Calculated properties

| Formula | Symmetry | System | Functional | Remark | Volume [Å³ per atom] | measured |
|---|---|---|---|---|---|---|
| CdZn2S3 | Cc, No. 9 | - | Stillinger-Weber (force field) | - | 21 | - |
| Ti2Se | P63/mmc | - | PBEsol | - | 17 | Ti2Se (Pnnm): volume = 16.46 Å³/atom (diffraction) |
| MgZn4Se3Te2 | R3m, No. 160 | - | LDA | - | 25 | - |
| nickel metasilicate | R-3, No. 148 | - | PBEsol | - | 9 | - |
| Ni3In2Ge | P6/mmm, No. 191 | - | LDA | - | 15 | - |
| Ti2CoAl8 | P4/mmm, No. 123 | - | r2SCAN | - | 15 | - |
| Ga6P2As3Sb | P-4m2, No. 115 | - | LDA | - | 22 | - |
| Y4PdZn2Al | R-3m | - | PBEsol | - | 22 | - |
| Hf2VNbN4 | P3m1, No. 156 | - | r2SCAN+rVV10 | - | 11 | - |
| ScIn2N3 | P-3m1, No. 164 | biaxial ε∥ = -1.5%, (0001) plane | PET-OMat-S+D3(BJ) (machine-learned potential) | - | 12 | - |
| PtInSi | F-43m, No. 216 | - | LDA | - | 18 | - |
| Ge2N2O | Cc, No. 9 | - | r2SCAN | - | 13 | Ge2N2O (Cmc21): volume = 13.68 Å³/atom (diffraction) |
| V2Mn3 | I4/mmm, No. 139 | - | HSE06 | doubtful: a missing or small moment may come from starting with too little spin, or none | 11 | - |
| Sc3Ag2Zn3 | P-62m, No. 189 | - | HSE06 | - | 19 | - |
| ErAlO3 | R-3c | - | r2SCAN | - | 10 | - |
| WSnO4 | Pnna, No. 52 | biaxial ε∥ = +1.5%, (100) plane | PET-OMAD-S (machine-learned potential) | - | 14 | unstrained WSnO4 (Pnna): volume = 13.65 Å³/atom (diffraction) |
| LuRh2PtB | P4/mmm, No. 123 | - | r2SCAN | - | 15 | - |
| SrP | P-6m2 | - | PBEsol | - | 28 | SrP (P-62m): volume = 28.14 Å³/atom (diffraction) |
| Sc3AuIn2 | P4/mmm, No. 123 | - | N12 | - | 21 | - |
| CaPdPtGe2 | I-4m2, No. 119 | - | optB86b-vdW | - | 19 | - |
| Y2RuNi3 | R-3m | - | r2SCAN | - | 16 | - |
| KRb2P | Fm-3m | - | optPBE-vdW | - | 35 | - |
| Ti2MoAu | Fm-3m, No. 225 | - | PBEsol+SOC | - | 16 | - |
| CoInSi | P21/m, No. 11 | - | r2SCAN | - | 15 | - |
| Mg2Y2LuIn | P-3m1, No. 164 | - | MACE-MPA-0 (machine-learned potential) | - | 27 | - |
| TiNi4 | I4/m, No. 87 | - | SevenNet-l3i5 (machine-learned potential) | - | 11 | - |
| InAl4Sb5 | Imm2, No. 44 | - | r2SCAN | - | 30 | - |
| NbPd2 | Immm | at 6 GPa | r2SCAN | - | 15 | - |
| Pb2SnSTe2 | P3m1 | -1.6% biaxial strain in the (0001) plane | LDA | - | 29 | - |
| RaBaSe2 | R-3m, No. 166 | - | r2SCAN | - | 38 | - |
| Mg2Pb3S5 | R-3m, No. 166 | +2% uniaxial deformation along [1-100] | r2SCAN+rVV10 | - | 23 | - |
| Fe6BGe2 | P-62m, No. 189 | - | HSE06 | doubtful: the cells may be in different spin or electronic states, so their differences needn't come from the stated change | 12 | - |